Calculated properties

formula; symmetry; case; experiment; theory; result
BaSn2O3; R-3m, #166; -; -; r2SCAN; "largest principal effective mass of holes 0.57 m_e; vertical energy spacing from the valence band edge to the next band below 2.00 eV; minimum CB to CB+1 separation ΔE_min around the CBM 0.00 eV; closest approach in energy of the top valence band to the next lower band around the VBM 1.91 eV; abs(Ec↑ − Ec↓) 0.00 eV; energy separation between the VBM and the opposite-spin valence band edge 0.00 eV"
Li3RhHg4; Im-3m, #229; -; -; r2SCAN; net magnetization 0.00 μB per atom
Hf7O10F8; Pc; -; -; a learned potential, on a structure that the potential relaxed and DFT didn't; "volume of the MLFF-optimized structure without DFT optimization 12.36 Å³ per atom; MLIP formation energy (MLIP-relaxed structure, no DFT relaxation) -3.914 eV atom⁻¹; energy relative to competing phases from a machine-learning potential, on a geometry optimized with the potential but not with DFT 50 meV atom⁻¹"
TlPbBi; P-6m2; -; -; r2SCAN; formation energy -0.01 eV atom⁻¹
Na2Zn2O3; C2/m; -; Na2Zn2O3 (P21/c): volume 12.91 Å³/atom (diffraction); r2SCAN; cell volume per atom 12.9 Å³ per atom
RhPb2; Fm-3m, #225; -; -; PBEsol; "electron-phonon-coupling-weighted log-average phonon energy 9.2 meV; clean-limit London penetration depth 42 nm; clean-limit coherence length 1277 nm; λep⟨(ħω)²⟩ 56 meV²"
lead palladium oxide; Imma, #74; -; -; HSE06; formation energy -0.81 eV atom⁻¹
Cs2TlYCl6; Fm-3m, #225; -; -; r2SCAN+rVV10; formation energy -2.29 eV atom⁻¹
Rb3Ta3V2O14; P31m, #157; -; -; DD-r2SCANH with spin-orbit coupling; calculated band gap 4.63 eV
AlB2-type VB2; P6/mmm; -; resistivity 23 μΩ cm (AlB2 type); PBEsol; intrinsic resistivity at 300 K 7.5 μΩ·cm
B11 TiAg; -; -; TiAg (P4/mmm): volume 17.17 Å³/atom (diffraction); PBEsol; cell volume per atom 16.6 Å³ per atom
KSn2SbTe4; C2/m, #12; -; -; r2SCAN+rVV10; cell volume per atom 34.0 Å³ per atom
diantimony triselenide; P6_3mc, #186; -; Sb2Se3 (Pnma): refractive index 4.939 (at 800 nm, crystalline state, ellipsometry); r2SCAN, of the electrons alone, at long wavelengths; "birefringence 0.558; refr. index 2.938"
KCaBr2Cl; Cmcm; -; -; HSE06; calculated band gap 5.96 eV
Y3MgRh4; Im-3m, #229; -; -; a learned potential, quasi-harmonic to first order, on a structure that the potential relaxed and DFT didn't; "MLIP-predicted CLTE at T = 300 K, averaged over the three axes 9.8 ppm/°C; average coefficient of linear thermal expansion between 300 and 1000 K from a machine-learned interatomic potential 10.2 ppm/°C; mean Grüneisen constant at 300 K using a machine-learned force field 1.61; MLIP-predicted isochoric thermal pressure coefficient at 300 K 3.45 MPa/K; a-axis CTE at 300 K (MLIP) 9.8 ppm/°C; αb (300 K, MLIP) 9.8 ppm/°C"
Dy2O2Te; C2/c; -; Dy2O2Te (I4/mmm): volume 19.09 Å³/atom (diffraction); HSE06; cell volume per atom 19.2 Å³ per atom
La2Ge2I; P6_3/mmc, #194; -; -; r2SCAN+rVV10, from the Fermi surface; direction-averaged plasma frequency 3.23 eV
NaTlO; R3m; -; -; r2SCAN; "ρ 6.72 g/cm³; energy relative to the most stable decomposition products 15 meV atom⁻¹; cohesive energy Ec 3.06 eV atom⁻¹"
Cd2AuAlTe4; I-42m, #121; -; -; r2SCAN+rVV10; "largest principal effective mass of holes 0.71 m_e; vertical energy spacing from the valence band edge to the next band below 0.13 eV; minimum CB to CB+1 separation ΔE_min around the CBM 1.33 eV; closest approach in energy of the top valence band to the next lower band around the VBM 0.06 eV; abs(Ec↑ − Ec↓) 0.00 eV; energy separation between the VBM and the opposite-spin valence band edge 0.00 eV"
LiNi3Sn2; P6/mmm, #191; -; -; phonons alone in r2SCAN, at 300 K; r2SCAN electron mean free path at 300 K 14.9 nm
KSi2N3; C2/c, #15; -; -; a calculation of effective masses (r2SCAN on HSE06's structure, without spin-orbit coupling); "averaged hole mass from the r2SCAN meta-GGA 1.00 m_e; m*_DOS,e 1.36 m_e; m*e along the lightest axis 0.59 m_e; largest principal value of the conduction-band effective mass tensor 1.17 m_e; vertical energy gap from the conduction band edge to the next band up 0.40 eV; m*_DOS,h 2.29 m_e"
LiSr2Sn3; P6/mmm, #191; -; -; r2SCAN+rVV10; formation energy -0.65 eV atom⁻¹
ordered KSn0.5Si0.5H3; Pm, #6; -; -; r2SCAN+rVV10; cell volume per atom 16.9 Å³ per atom
Ti2WS8; P2_1/m, #11; -; -; r2SCAN+rVV10; "ρ 4.30 g/cm³; energy relative to the most stable decomposition products 25 meV atom⁻¹; cohesive energy Ec 4.96 eV atom⁻¹"
SrCu2O2; I41/amd; temperature: 300; -; Boltzmann equation in PET-MAD, on a structure that the potential relaxed and DFT didn't; "proportion of lattice thermal conductivity due to interband phonon tunnelling at 300 K (Boltzmann transport, machine-learned interatomic potential) 16 %; MLIP-BTE ratio of four-phonon to total scattering for heat-conducting modes at T = 300 K 21 %; MLIP-BTE mean free path Λ50 at 50% thermal conductivity accumulation at 300 K 6.7 nm"
AlBrCl4; C2/c, #15; -; -; rev-vdW-DF2; net magnetization 0.00 μB per atom
CaSn2N2; P-3m1, #164; -; -; r2SCAN; electronic part of the relative permittivity (εel) 9.32
MgNiIrH6; F-43m, #216; -; -; a learned potential, which relaxed it where DFT didn't; "MLIP-relaxed volume 7.59 Å³ per atom; formation energy ΔEf predicted by a machine-learned interatomic potential (MLIP) for its own relaxed structure -0.090 eV atom⁻¹; energy above hull after MLIP-only relaxation 137 meV atom⁻¹"
LuYRh4; F-43m; -; -; r2SCAN+rVV10; "bandwidth of hyperbolic dispersion 0.00 eV; CIELAB chroma C*ab 4; L* value 83; a* (+ red, − green) 4; color coordinate b* 2; minimum ħω_p over polarizations 3.71 eV"
LiTiIr2; P4/mmm, #123; element: Ir; -; r2SCAN, initial state alone; "mean initial-state EB(Ir 4f7/2) 59.59 eV; maximum Ir 4f7/2 BE difference between sites (initial-state estimate) 0.00 eV"
BaPt2Ga2; I4/mmm, #139; -; -; r2SCAN, for the best-conducting or the mean polarisation; lowest plasmon excitation energy (polarization-averaged or polarized along the best-conducting direction) 12.05 eV
CaGeTe2; P4/mmm, #123; -; -; a learned potential, harmonic, on a structure that the potential relaxed and DFT didn't; "lowest zone-center optical phonon frequency (MLIP, imaginary shown as negative) -118 cm^-1; ML-potential frequency of the top Gamma-point phonon excluding the LO shift 211 cm^-1; lowest phonon frequency at cell-doubling wavevectors from a machine-learning potential (negative if imaginary) -115 cm^-1; most negative phonon frequency (MLIP, 0 if no imaginary modes) -118 cm^-1; MLIP maximum phonon frequency 229 cm^-1"